Calculated properties

Calculations on trigonal Ga7P8Y in No. 156 with RPBE yield a hole mass (harmonic mean over directions) of 0.274 m_e. Calculations on calcite-type ScBO3 in R-3c with DFT (r2SCAN) (remark: without LO-TO splitting) yield a highest zone-center phonon of 1235 cm⁻¹. With HSE06@PBE, we obtain for In3Ga2Al3N8 in Pm a calculated band gap of 2.3 eV. Calculations on orthorhombic Ga6InSb7 in No. 44 ([010] axis strained uniaxially by -0.75%) with DFT (PBEsol) yield an energy relative to the unstrained cell of 0.440 meV/atom and a uniaxial stress, positive in tension of -0.581 GPa. Calculations on cubic Br6OsRb2 in No. 225 with MACE-MPA-0 (machine-learned potential) yield a formation energy of -1.1 eV per atom. Calculations on HfN in F-43m with DFT (PBEsol) yield a volume of 14 Å³ per atom. As measured, HfN (Fm-3m) has a volume of 11.53 Å³/atom (diffraction). With DFT (PBE), we obtain for rhombohedral Co3In2 in No. 166 a formation energy of 0.1 eV per atom. Calculations on Pb6SnSe7 in I4/mmm (+2% uniaxial strain along [001]) with DFT (PBE) yield a lattice constant a of 4.374 Å, a lattice constant c of 44.24 Å, a density of 7.513 g/cm³, a mean distance to the nearest neighbour of 3.092 Å, a shortest distance from Se to its first shell of neighbours of 3.089 Å and a longest distance from Se to its first shell of neighbours of 3.217 Å. With PBEsol+D3(BJ)-ATM, we obtain for tetragonal SeZn in No. 129 (+3% (001) biaxial strain) a lowest optical phonon at the zone centre (negative if imaginary) of 71.91 cm⁻¹. With PET-OMAD-S (machine-learned potential), we obtain for cubic AlLaO3 in No. 221 (+2% uniaxial deformation along [110], cell otherwise fixed) a lowest optical phonon at the zone centre (negative if imaginary) of -91.03 cm⁻¹. With DFT (PBE), we obtain for tetragonal GeSc2Se2Te2 in No. 119 (-1% (001) biaxial strain) an electron effective mass of 0.46 electron masses. Calculations on monoclinic CdCu2O4Zn in No. 6 with MACE-MPA-0 (machine-learned potential) yield a shear modulus (Hill average) of 18.54 GPa and a Young's modulus (Hill average) of 52.61 GPa. With rev-vdW-DF2, we obtain for orthorhombic F2Ge in No. 19 a formation energy of -2.2 eV per atom. In experiments on F2Ge (P212121), the formation enthalpy is -157.3 kcal/mol (single crystal, 298 K, fluorine bomb calorimetry). With DFT (r2SCAN), we obtain for orthorhombic CaO4Zn3 in No. 42 (I-4 ordering) a calculated band gap of 1.9 eV. Calculations on rhombohedral Fe2O3 in No. 167 with rigid-ion Morse (force field) yield a volume of 10 Å³ per atom. Experiment gives Fe2O3 (C2/c) a volume of 10.07 Å³/atom (293 K, diffraction). With DFT (PBE), we obtain for CsTlPtCl3Br3 in R3m a density of 4.838 g/cm³, a mean distance to the nearest neighbour of 2.670 Å, a lattice constant a of 7.501 Å, a lattice constant c of 18.56 Å and a mean distance from the Tl site to its 12 nearest neighbours of 3.782 Å. Calculations on NbZrGe2O8 in P-4m2 (at 4.5 GPa) with DFT (PBEsol) yield a calculated band gap of 0.0 eV. Calculations on monoclinic AuBi2Cu5Sn4 in No. 8 with SCAN yield a density of states within about 0.4 eV of the Fermi level of 0.365 states/eV per atom. Calculations on hexagonal PSbScTa in No. 187 with DFT (PBEsol) yield a volume of 19 Å³ per atom. Calculations on HfTi2Si3 in Cmmm with LAK yield a density of states within about 0.2 eV of the Fermi level of 0.475 states/eV per atom. Calculations on orthorhombic AlAsBN in No. 25 with revTPSS yield a calculated band gap of 0.0 eV. With PET-OMAD-S (machine-learned potential), we obtain for hexagonal C2HfSi in No. 186 a lowest optical phonon at the zone centre (negative if imaginary) of 26.48 cm⁻¹. With DFT (PBE), we obtain for rhombohedral CIn2O in No. 166 a formation energy of 0.1 eV per atom. With DFT (PBEsol), we obtain for a sheet of Sb4Se5S (+0.8% uniaxial strain in its plane, at right angles to a shortest lattice vector) an energy relative to the unstrained cell of 0.116 meV/atom and a uniaxial stress, positive in tension of 0.212 N/m. Calculations on rhombohedral LiNaNb2O6 in No. 146 with DFT (PBEsol) yield a hole mass (harmonic mean over directions) of 2.815 m_e. With DFT (PBEsol), we obtain for monoclinic MoW in No. 12 ([010] axis strained uniaxially by +1%) a longest distance from W to its first shell of neighbours of 2.741 Å and a mean transverse strain of -0.293 %. Calculations on CdSnO3 in Pnma with DFT (r2SCAN) yield a formation energy of -1.7 eV per atom. With r²SCAN+rVV10, we obtain for trigonal MoS3TeZr in No. 156 a density of states within about 0.2 eV of the Fermi level of 0.595 states/eV per atom. With DFT (PBEsol), we obtain for TlGaSe2 in I4/mcm a bulk modulus of 33 GPa. With DFT (PBEsol), we obtain for orthorhombic MoO4S in No. 65 a density of states within about 0.2 eV of the Fermi level of 0.415 states/eV per atom. Calculations on rhombohedral Ba3IrMn2O9 in No. 160 with DFT (PBEsol) yield a lattice constant a of 5.623 Å, a lattice constant c of 21.38 Å, a density of 7.302 g/cm³, a mean distance to the nearest neighbour of 2.101 Å, a shortest distance from Ba to its first shell of neighbours of 2.811 Å and a longest distance from Ba to its first shell of neighbours of 3.540 Å. With RPBE, we obtain for cubic NNb in No. 225 a density of states within about 0.2 eV of the Fermi level of 0.478 states/eV per atom, a mean Fermi velocity of 8.199 10⁵ m/s and an energy relative to the WC type structure of 186.6 meV/atom.